Computed values

| crystal | symmetry | case | experiment | theory | remark | result |
|---|---|---|---|---|---|---|
| HfVTi2O8 | #3 | - | - | GGA-PBEsol | doubtful | density of states within about 0.4 eV of the Fermi level 0.267 states/eV per atom; spin polarisation near the Fermi level 90.03 % |
| InVC2 | #156 | P3m1 site ordering, fraction of unlike pairs = 10% | - | r²SCAN | doubtful: a label or description may not fit the structure that was computed | density of states within about 0.4 eV of the Fermi level 0.514 states/eV per atom |
| NbMo3S8 | #25 | +1.5% [100]/[001] shear strain | - | MS2 | - | density of states within about 0.4 eV of the Fermi level 0.226 states/eV per atom |
| Ir2PtCuAl8 | C222 | - | - | GGA-PBEsol | - | density of states within about 0.4 eV of the Fermi level 0.425 states/eV per atom |
| In3Na5O4 | #25 | uniaxial strain ∥ [010]: +0.5% | - | GGA-PBE | doubtful | density of states within about 0.4 eV of the Fermi level 0.128 states/eV per atom |
| BaSrHfNbO6 | #119 | - | - | GGA-PBE | - | density of states within about 0.4 eV of the Fermi level 0.235 states/eV per atom |
| Co2Al13Cd | #38 | (001) in-plane biaxial strain of +1% | - | rSCAN | - | density of states within about 0.4 eV of the Fermi level 0.415 states/eV per atom |
| Fe7Pt8Ni | #65 | - | - | GGA-PBEsol | - | density of states within about 0.4 eV of the Fermi level 0.876 states/eV per atom; spin polarisation near the Fermi level -32.96 %; largest spin moment on one atom 2.901 μB |
| Nb2TiVO8 | C2/m | +4.5% shear strain between [010] and [001] | - | GGA-PBE | - | density of states within about 0.4 eV of the Fermi level 0.476 states/eV per atom; spin polarisation near the Fermi level 56.20 %; largest spin moment on one atom 1.794 μB; energy relative to the unstrained cell 6.759 meV/atom; shear stress 4.258 GPa |
| ZrNb3O8 | Pmmm | on the lattice of ZrHf3O8 | - | GGA-PBEsol | - | density of states within about 0.4 eV of the Fermi level 0.639 states/eV per atom |
| TaMo2Cu2Al6 | #8 | (001) in-plane biaxial strain of +1.6% | - | GGA-PBE | - | density of states within about 0.4 eV of the Fermi level 0.459 states/eV per atom; energy relative to the unstrained cell 4.409 meV/atom; mean in-plane stress, positive in tension 2.860 GPa |
| Al4Ga3N5As2 | R3m | - | - | GGA-PBEsol | - | density of states within about 0.4 eV of the Fermi level 0.155 states/eV per atom |
| ZrTi3V2N6 | #25 | - | - | LDA | - | density of states within about 0.4 eV of the Fermi level 0.560 states/eV per atom |
| Li5V4O8 | F-43m | - | - | PW91 | not the ground state; doubtful | density of states within about 0.4 eV of the Fermi level 0.472 states/eV per atom; spin polarisation near the Fermi level 89.09 % |
| NbZrSi2O8 | I-4m2 | - | - | WC | doubtful | density of states within about 0.4 eV of the Fermi level 0.248 states/eV per atom |
| CrTiWN3 | #164 | - | - | WC | - | density of states within about 0.4 eV of the Fermi level 0.500 states/eV per atom; spin polarisation near the Fermi level 10.95 %; largest spin moment on one atom 2.174 μB |
| MnP-type FeP | #62 | - | ordered moment 0.37 μB (MnP-type orthorhombic, helimagnetic, for Fe, neutron diffraction) | rSCAN | - | density of states within about 0.4 eV of the Fermi level 0.169 states/eV per atom; largest spin moment on one atom 1.073 μB |
| RbAgCuBr4 | P42/mmc | +2% biaxial strain in the (100) plane | - | LDA | - | density of states within about 0.4 eV of the Fermi level 0.214 states/eV per atom |
| tetragonal Mo5Si3 | I4/mcm | - | - | GGA-PBE | - | density of states within about 0.4 eV of the Fermi level 0.892 states/eV per atom |
| NbW3Se6Te2 | #6 | - | - | optB88-vdW | doubtful | density of states within about 0.4 eV of the Fermi level 0.277 states/eV per atom |
| TaCo3 | R-3m | at 5 GPa | - | GGA-PBE | - | density of states within about 0.4 eV of the Fermi level 1.006 states/eV per atom |
| Ca3AsNbO7 | I4mm | - | - | BLYP | - | density of states within about 0.4 eV of the Fermi level 0.067 states/eV per atom |
| Ti2VC2Si | #186 | - | - | LAK | - | density of states within about 0.4 eV of the Fermi level 0.381 states/eV per atom |
| Mo2Pt4NiSi5 | Pm | +1% uniaxial strain along [001] | - | r²SCAN | - | density of states within about 0.4 eV of the Fermi level 0.427 states/eV per atom; energy relative to the unstrained cell 0.849 meV/atom; uniaxial stress, positive in tension 1.916 GPa |
| W6C5 | C2/m | - | - | RPBE | - | density of states within about 0.4 eV of the Fermi level 0.335 states/eV per atom |
| AlBP2 | #156 | - | - | optB88-vdW | - | density of states within about 0.4 eV of the Fermi level 0.309 states/eV per atom |
| Ta2Ru2Ni3Si8 | R3m | +0.5% biaxial strain in the (0001) plane | - | LDA | - | density of states within about 0.4 eV of the Fermi level 0.473 states/eV per atom |
| IrPt7Si8 | #6 | (100) in-plane biaxial strain of +3%, no out-of-plane cell relaxation | - | GGA-PBE | - | density of states within about 0.4 eV of the Fermi level 0.279 states/eV per atom; energy relative to the unstrained cell 32.38 meV/atom; mean in-plane stress, positive in tension 10.44 GPa |
| ScFe6Sn6 | P6/mmm | - | - | GGA-PBE | - | density of states within about 0.4 eV of the Fermi level 0.769 states/eV per atom; spin polarisation near the Fermi level -28.69 %; largest spin moment on one atom 2.227 μB |
| Sn2Si4C5Ge | P3m1 | +2.4% biaxial strain in the (10-10) plane | - | r²SCAN | - | density of states within about 0.4 eV of the Fermi level 0.120 states/eV per atom; energy relative to the unstrained cell 16.99 meV/atom; mean in-plane stress, positive in tension 8.004 GPa |
| WMo2VS8 | Imm2 | +0.75% shear strain between [001] and [010] | - | PBE+D3(BJ) | - | density of states within about 0.4 eV of the Fermi level 0.235 states/eV per atom; energy relative to the unstrained cell 0.056 meV/atom; shear stress 0.138 GPa |
| TiWMo2S8 | P3m1 | - | - | PBE+D3(BJ) | - | density of states within about 0.4 eV of the Fermi level 0.131 states/eV per atom |